Calculated properties

| Formula | Space group | System | Theory | Calculated smallest direct gap [eV] | experiment |
|---|---|---|---|---|---|
| alpha-SnO | - | ultrathin sheet, layer count 2 | LDA (VWN) | 2.134 | bulk SnO (P4/nmm): smallest direct gap = 2.27 eV |
| PbO | Pmn2₁ | - | HSE06@PBE | 2.675 | PbO (P4/nmm): smallest direct gap = 2.84 eV (300 K, optical absorption) |